First-principles data

formula, symmetry, case, theory, result, experiment
WRh3, Pm-3m, -, PET-OMat-S (machine-learned potential), volume 14.4 Å³ per atom, WRh3 (P63/mmc): volume 14.00 Å³/atom (diffraction)
rhombohedral La2Al2S, #166, at the lattice parameters of La2Al2Se, r²SCAN, density of states within about 0.2 eV of the Fermi energy 0.406 states/eV per atom; intraband plasma frequency ωp (isotropic average) 2.659 eV; ωp (basal plane) 2.598 eV; c-axis Drude plasma frequency 2.777 eV; ρ × λ (directional average) 29.85 10⁻¹⁶ Ω m²; product of resistivity and electron mean free path in the ab plane 31.29 10⁻¹⁶ Ω m², -
tetragonal Ba4ZnAu, #123, -, HISS, volume 45.4 Å³ per atom, -
tetragonal CZTS, #111, -, AM05, volume 19.9 Å³ per atom, "Cu2ZnSnS4 (I-4): volume 20.02 Å³/atom (293 K, diffraction)"